DFT results

crystal & space group & system & method & theoretical bandgap [eV] & expt. \\
\hline
KLaHf$_2$O$_6$ & Amm2 & - & RPBE & 3.45 & - \\
ordered TlIn$_{0.5}$Ga$_{0.5}$Se$_2$ & I$\bar{4}$2m & - & GW (G0W0@PBE) & 1.36 & - \\
MnFeGe$_4$ & I422 & biaxial ε$_∥$ = +1%, (100) plane & DFT-PBEsol & 0.00 & - \\
Ga$_3$P$_2$As & P3m1 & - & HSE06@PBE & 2.04 & - \\
ordered Hf$_{0.5}$Ti$_{0.5}$O$_2$ & P$\bar{4}$2$_1$m & - & DFT-PBE & 2.29 & Hf0.5Ti0.5O2 (orthorhombic, Pbcn): optical gap = 3.42 eV (film, as deposited, indirect allowed transition, XPS Hf:Ti 0.48:0.52, optical absorption) \\
tetragonal perovskite SrTaNO$_2$ & - & - & HSE06+D3(BJ) & 2.08 & band gap = 2.2 eV (perovskite) \\
Si$_5$C$_3$Ge$_2$ & R3m & biaxial ε$_∥$ = +3%, (0001) plane & GFN1-xTB (tight binding) & 0.00 & - \\
InB$_3$N$_4$ & P$\bar{4}$3m & - & RPBE+D3 & 3.44 & - \\
In3AlAs4 & P1 & Cm order with 42% unlike pairs & SCAN & 0.18 & - \\
NaTaSO2 & P4/mmm & +1% biaxial strain in the (110) plane & WC & 1.32 & - \\
In$_4$Al$_2$As$_3$Sb$_3$ & Cm & - & PBE+D3 & 0.00 & - \\
yttrium hafnate & Fd$\bar{3}$m & fixed Y$_2$Ru$_2$O$_7$ cell & DFT-HSE06 & 4.32 & - \\
Cd2ZnCl6 & P-3m1 & - & GLLB-SC & 6.04 & - \\
CdZn3O4 & Cm & +2% uniaxial strain along [100] & GW (G0W0@PBE) & 1.02 & CdZn3O4 (alloy, P63mc): band gap = 2.46 eV (film, near-band-edge luminescence) \\
ordered Ge$_{1.5}$Si$_{1.5}$N$_4$ & R3 & +1.5% strain along the [0001] axis, no transverse cell relaxation & PBE0@PBE & 4.83 & - \\
ordered BaZr$_{0.5}$Ti$_{0.5}$O$_3$ & Fm$\bar{3}$m & initial space group R3m & HSEsol & 3.79 & BaZr0.5Ti0.5O3 (alloy, Pm-3m): band gap = 3.3 eV (diffuse reflectance) \\